Computed values

[TPSS] rock-salt ZrN [Fm-3m], at 6 GPa: atomic volume = 12 Å3/atom [experiment: ZrN (Fm-3m) at ambient pressure: volume = 11.99 Å³/atom (diffraction)]
[GGA-PBE] hexagonal ScN [P6_3/mmc], (0001) biaxial strain, ε = +0.75%: CBM effective mass = 0.37 mₑ
[GGA-PBE] tetragonal InLiSe [P4/mmm]: formation energy = -0.5 eV/atom
[GGA-PBEsol] tetragonal Cs2Ag2TiTe4 [P4_2/mcm]: wavenumber of the lowest-lying optical phonon at the Brillouin zone centre (negative if imaginary) = 25.56 1/cm